A neutral Vac_As center (site 4 of 4) in Ga3In2PAs4 in Cm (vs. pure elements, 30 atoms/cell) was studied in MACE-MPA-0 (machine-learned potential), where its defect formation energy equals 2.70 eV. C40 vanadium disilicide(0001) surface (slab thickness = 8.5 Å) was studied in DFT-r2SCAN, where its net spin moment equals 0.29 Bohr magnetons per atom. A neutral Sn interstitial in 2H-SnS2 in P-3m1 (27-atom cell) was studied in r2SCAN+D3(BJ), where its maximum host-atom displacement Δr_max equals 0.440 angstrom. Within PW91, Sn2Mn6YSi2Ge2 in P6/mmm is found to have a net spin moment of 0.90 Bohr magnetons per atom. Within DFT-PBEsol, an In_Sn center (site 2 of 2) in Sn2SiGe3 in P3m1 (5.56% In-doped) is found to have a length of lattice vector a of 4.179 angstrom, a lattice constant c of 10.32 angstrom, an average distance from the dopant site to its 4 nearest neighbors of 2.584 angstrom and a volume change per atom of -0.124 %. Within DFT-PBEsol, zincblende zinc telluride(110) surface (slab thickness = 6.4 Å) is found to have an IP of 5.21 eV. When the (110) surface of ZnTe (F-43m) is measured, the ionisation energy is 5.76 eV ((110) face). Within MACE-MPA-0 (machine-learned potential), a neutral Vac_O center (site 3 of 4) in ZnMg3SiGeO8 in P3m1 (vs. pure elements, 28 atoms/cell) is found to have a defect formation energy of 6.61 eV. Within mBJ, galena (lead sulphide) is found to have a theoretical maximum bandgap in the neighbourhood of the Fermi energy of 1.238 eV and a theoretical energy gap between occupied and unoccupied states of 1.238 eV. In experiments on it, the band gap is 0.4 eV (galena). A neutral Ga_i center in gallium trifluoride in R-3c (32-atom simulation cell, F-rich chemical potentials) was studied in WC (remark: doubtful: it includes the strain energy of another functional's geometry), where its defect formation energy equals 13.77 eV. lithium metaplumbate in C2/c was studied in MACE-MPA-0 (machine-learned potential), where its formation energy equals -1.58 eV per atom. Within MACE-MPA-0 (machine-learned potential), NbTaYLaO8 in C2 is found to have an atomic volume of 13.5 Å³/atom. Within revPBE, LaAg2Mg(110) surface in Fm-3m (slab thickness = 10.1 Å) is found to have an electronic density of states near the Fermi level (within about 0.2 eV) of 0.789 states/eV per atom. Ni substituting for Co (site 2 of 2) in TaMoCo6 in P-6m2 (1 in 18) was studied in DFT-PBEsol (remark: doubtful), where its total magnetic moment per cell equals 1.675 μB. Li2Ag2Sn2Sb3As in Fmm2 was studied in PET-OMat-S (machine-learned potential), where its atomic volume equals 27.2 Å³/atom. Within DFT-PBEsol, AlY2InN4(11-20) surface in P3m1 (slab thickness = 9.0 Å) is found to have an IP of 3.78 eV. IrTiO4(100) surface in Cmmm (slab thickness = 9.6 Å) was studied in DFT-PBEsol, where its electronic density of states near the Fermi level (within about 0.2 eV) equals 0.626 states/eV per atom. A (001) slab of molybdenum monoarsenide (thickness ≈ 10 Å) was studied in DFT-PBE, where its length of lattice vector a equals 3.381 angstrom, its unit-cell parameter b equals 6.051 angstrom, its average nearest-neighbor distance equals 2.499 angstrom and its thickness between the outermost atoms equals 8.076 angstrom. A (110) slab of monteponite (cadmium(II) oxide) (slab thickness = 11.8 Å) was studied in DFT-r2SCAN, where its vacuum work function equals 4.96 eV. Within DFT-PBEsol, ZnCoOS(11-20) surface in P3m1 (slab thickness = 5.2 Å) is found to have a vacuum work function of 4.92 eV. Within PET-OMat-S (machine-learned potential), Ga2PAs in P-4m2 is found to have an atomic volume of 22.3 Å³/atom. Within DFT-PBE, Hg2CdMg2S5 in I-4m2 is found to have an electron band mass of 0.14 m₀. Si6Ge3CSn2 in Cm was studied in DFT-PBE, where its atomic volume equals 21.5 Å³/atom. cuprite-type argentous oxide was studied in MACE-MPA-0 (machine-learned potential), where its G_VRH equals 3.50 GPa, its Young's modulus E in the Hill approximation equals 10.31 GPa, its C11 equals 65.05 GPa, its C12 equals 58.58 GPa, its C44 equals 3.69 GPa and its Poisson's ratio (Voigt–Reuss–Hill average) equals 0.472. A freestanding sheet of InBiMnTe4 in R3m (1L) was studied in DFT (LDA), where its net spin moment equals 0.70 Bohr magnetons per atom. TaZrN2(11-20) surface in P-6m2 (slab thickness = 9.2 Å) was studied in DFT-PBE, where its vacuum work function equals 3.90 eV. TiHfPb2O6 in P4mm was studied in DFT-PBEsol, where its theoretical bandgap equals 2.40 eV. Within HSEsol, Si4Ge3Sn in Pm (remark: doubtful: the step to a band edge, which was taken from another method's bands, may not hold here) is found to have a theoretical bandgap of 0.35 eV. Within DFT-PBE, MoNbAs2(010) surface in P21/m (slab thickness = 5.2 Å) is found to have an electronic density of states near the Fermi level (within about 0.2 eV) of 0.532 states/eV per atom. Hg3CdSeSTe2 in Cm was studied in r2SCAN0, where its theoretical bandgap equals 1.02 eV. VHfO4 in P21/m was studied in DFT-PBE, where its net spin moment equals 0.17 Bohr magnetons per atom. Al4AsP3 in P-43m was studied in LAK, where its hole eff. mass (directional harmonic avg.) equals 0.357 m₀, its highest Gamma-point phonon wavenumber of the calculated cell equals 435.1 cm-1 and its enthalpy of mixing ΔH_mix from the F-43m end members AlAs and AlP equals 7.805 meV atom⁻¹. Within DFT-PBEsol, Th2S3-type titanium sesquioxide(100) surface (slab thickness = 7.8 Å) is found to have a theoretical bandgap of 0.00 eV. In experiments on bulk Ti2O3 (corundum, R-3c), the band gap is 0.1 eV (earlier experiment).